DFT results

Within EAM (force field), Al4CuAg3 (Pmmm) is found to have a min. optical phonon freq. at Γ (imag. as negative) of 90.59 cm⁻¹. YIn3Sc2N6 (P3m1) was studied in MACE-MPA-0 (machine-learned potential), where its volume per atom equals 12.8 A^3/atom. ZnHgCd4Te6 (P3m1) (+3% uniaxial strain along [0001]) was studied in DFT (PBEsol), where its volume per atom equals 33.7 A^3/atom. ZnSnHfN (Cmcm) was studied in DFT-LDA (remark: doubtful: it includes the strain energy of another functional's geometry), where its formation energy from the elements equals -0.43 eV/atom. PtCoRuTa (Pmmm) was studied in BEEF-vdW (remark: without LO-TO splitting), where its highest Γ-point phonon frequency equals 219 cm⁻¹. K2Ga2IBr5 (P1) was studied in DFT (r2SCAN), where its min. optical phonon freq. at Γ (imag. as negative) equals 31.75 cm⁻¹, its average high-frequency dielectric constant equals 3.845 and its long-wavelength index of refraction (isotropic average) equals 1.961. Within CHGNet 0.3.0 (machine-learned potential), MgCdO2 (Cmc21) is found to have a volume per atom of 13.5 A^3/atom. Ga5As2Bi3 (I-4m2) was studied in PET-MAD-S 1.6 (machine-learned potential), where its bulk elastic modulus equals 50 GPa. USSe (Pnma) (+0.5% uniaxial strain along [100]) was studied in hybrid DFT (HSE06), where its volume per atom equals 22.1 A^3/atom. PdHf5 (Cmmm) (+1% uniaxial strain along [100], other dimensions held) was studied in DFT (r2SCAN), where its average distance from each atom to its closest neighbor equals 2.899 Å, its distance from palladium to the closest atom in its first coordination shell equals 2.784 Å and its largest Pd–ligand distance in the first coordination shell equals 2.985 Å. Ba4AsBr5 (Immm) was studied in SOGGA, where its Debye temperature from elastic constants equals 156.6 K. Fe3ZnGe2 (P6/mmm) was studied in DFT (r2SCAN), where its net magnetic moment μ equals 1.04 Bohr magnetons per atom. Within GLLB-SC, GaCd2CuS4 (I-42m) is found to have a reciprocal of the direction-averaged inverse hole effective mass of 0.833 mₑ. Within PET-OMat-S (machine-learned potential), BaS (P63mc) is found to have a volume per atom of 39.9 A^3/atom. In experiments on BaS (Fm-3m), the volume is 32.58 Å³/atom (diffraction). Within SG4, Ag4CuAl3 (P2/m) is found to have a volume per atom of 15.5 A^3/atom. AlGaAs2 (P-4m2) was studied in DFT (r2SCAN), where its reciprocal of the direction-averaged inverse hole effective mass equals 0.197 mₑ. Within DFT (r2SCAN), Co3RhC (Pm-3m) (on the lattice of RhCo3N) is found to have a density of states N(E) averaged over approximately E_F ± 0.2 eV of 0.823 states/eV per atom, a spin polarization near the Fermi level of -68.99 % and a maximum spin magnetic moment on a single atom of 1.818 μ_B. NiLi3O2 (P42/mnm) was studied in hybrid DFT (HSE06), where its theoretical energy band gap equals 3.54 eV. InSc2N (R-3m) (+2% uniaxial strain along [0001]) was studied in DFT-LDA, where its density of states N(E) averaged over approximately E_F ± 0.2 eV equals 0.543 states/eV per atom and its mean Fermi velocity ⟨v_F⟩ equals 4.318 10⁵ m/s. Within DFT-LDA, IrSr2H5 (I4mm) is found to have a formation energy from the elements of -0.84 eV/atom. Within PET-OMAD-S (machine-learned potential), Ga2Mg5Ca (Immm) is found to have a formation energy from the elements of -0.19 eV/atom. La2Na2SbCl5 (I4/mmm) was studied in vdW-DF-C09, where its volume per atom equals 32.5 A^3/atom. Within DFT (PBEsol), Hf (Pm-3n) is found to have a theoretical energy band gap of 0.00 eV. Experimentally, Hf (phase not stated) has a band gap of 0 eV (a metal, no gap). Ag2Pd5Te (I4mm) (-1.2% uniaxial strain along [001]) was studied in DFT (r2SCAN), where its density of states N(E) averaged over approximately E_F ± 0.2 eV equals 0.393 states/eV per atom, its strain-induced change in total energy equals 0.524 meV/atom and its uniaxial stress (+ tensile, − compressive) equals -0.915 GPa.